Computed values

As measured, unstrained CaTiO3 (perovskite, Pnma) has a band gap of 3.5 eV (approximate). When cubic perovskite calcium titanium trioxide (+2% biaxial strain in the (001) plane, other dimensions held) is calculated with vdW-DF-cx, the calculated band gap is 1.75 eV. Measurements on WS2 (P63/mmc) find a band gap of 1.35 eV (2H, bulk). When 2H-tungsten(IV) sulfide is calculated with HSE06@PBE, the calculated band gap is 1.50 eV. Experiment gives Re (P63/mmc) at ambient pressure a band gap of 0 eV (a metal, no gap). When hcp rhenium [P6_3/mmc, hexagonal] (at 5 GPa) is calculated with DFT (LDA), the calculated band gap is 0.00 eV. Experiment gives CdIn2S4 (Fd-3m) a band gap of 2.28 eV (spinel, 300 K, indirect, allowed, optical). We ran HSEsol on cadmoindite (cadmium thioindate) and found that its calculated band gap is 2.19 eV. In the lab, Mg0.25Zn0.75Te (alloy, F-43m) shows a band gap of 2.4 eV (UV-vis-NIR transmittance). When tetragonal ordered Mg0.25Zn0.75Te [I-42m, tetragonal] is calculated with GLLB-SC, the calculated band gap is 2.44 eV. When monoclinic PtBrCl [Cc, monoclinic] (+1.5% biaxial strain in the (010) plane) is calculated with HSE06@PBE, the calculated band gap is 1.98 eV. We ran PBE0 on orthorhombic Ta2NbSbO10 [Amm2, orthorhombic] and found that its calculated band gap is 5.22 eV. When Na2CaOF2 [P4/mmm] (-0.5% uniaxial strain along [001]) is calculated with PBE+D3, the calculated band gap is 2.17 eV. When tetragonal LaCuHf2O6 [P4/mmm, tetragonal] is calculated with DFT-PBE, the calculated band gap is 0.80 eV. In experiments on unstrained InN (zincblende, F-43m), the band gap is 0.61 eV (direct). We ran HSEsol on zinc-blende indium mononitride (+2% uniaxial strain along [111]) and found that its calculated band gap is 0.26 eV. When Ga3P2Sb (alloy, F-43m) is measured, the band gap is 1.65 eV (film). We ran DFT-PBE on Ga3P2Sb [I-4m2] (-4.5% biaxial strain in the (110) plane, other dimensions held) and found that its calculated band gap is 0.39 eV. Experiment gives SiC (4H, P63mc) a band gap of 3.28 eV (p-type). When 4H-carborundum (-4.5% biaxial strain in the (0001) plane) is calculated with HSE06@PBE, the calculated band gap is 2.71 eV.